Simulation summary

- Ba2SrSb2 in P-3m1: HSE06+SOC calculated Eg (direct) 1.102 eV
- niobium tetratelluride in P4/mcc, -0.75% (100) biaxial strain: r2SCAN atomic volume 30 Å3/atom; vs lab value: unstrained NbTe4 (P4/mcc): volume = 28.88 Å³/atom (diffraction)